First-principles data

With rev-vdW-DF2, we obtain for RhAs3 (space group Im-3) an E_f of -0.41 eV atom⁻¹.

Calculations on ZrCl4 (space group P2/c) with MACE-MPA-0 (a learned potential that was trained on PBE), at its own relaxed structure and not DFT's yield an E_f of -1.78 eV atom⁻¹. Experiment gives it a formation enthalpy of -982 kJ/mol (298 K).

Calculations on YbAgGe (space group P-62m) with SCAN yield an E_f of -0.58 eV atom⁻¹.

Calculations on witherite (BaCO3) with DFT (PBEsol) yield an E_f of -2.36 eV atom⁻¹. Experiment gives it a formation enthalpy of -1213 kJ/mol, or -2.5144 eV/atom (witherite, 298 K).

With LAK, we obtain for buetschliite (K2Ca(CO3)2) an E_f of -2.21 eV atom⁻¹.

Calculations on daubréelite (FeCr2S4) with DFT-LDA yield an E_f of -0.58 eV atom⁻¹. Experimentally, FeCr2S4 (Fd-3m) has a formation enthalpy of -566.8 kJ/mol (daubreelite, 298.15 K).

With RPBE, we obtain for MgTe2O5 (space group Pbcn) an E_f of -1.33 eV atom⁻¹.

Calculations on Y3Fe5O12 (space group Ia-3d) with PBE+U yield an E_f of -2.53 eV atom⁻¹. When Y3Fe5O12 (Ia-3d) is measured, the formation enthalpy is -4980 kJ/mol (cubic garnet, powder, 298 K, oxide melt drop solution calorimetry).

Calculations on alpha-MnAs with PBE+D3 yield an E_f of -0.26 eV atom⁻¹. As measured, it has a formation enthalpy of -56.9 kJ/mol (298.15 K).

With AM05, we obtain for PbCl2-type BaI2 an E_f of -1.78 eV atom⁻¹. In experiments on BaI2 (Pnma), the formation enthalpy is -602 kJ/mol (298 K).

Calculations on β-Ba2TiO4 with BEEF-vdW yield an E_f of -3.11 eV atom⁻¹. In the lab, it shows a formation enthalpy of -2243 kJ/mol.

Calculations on KPb2Cl5 (space group P2_1/c) with PBE+D3 (remark: it relaxed far from the starting structure) yield an E_f of -1.53 eV atom⁻¹.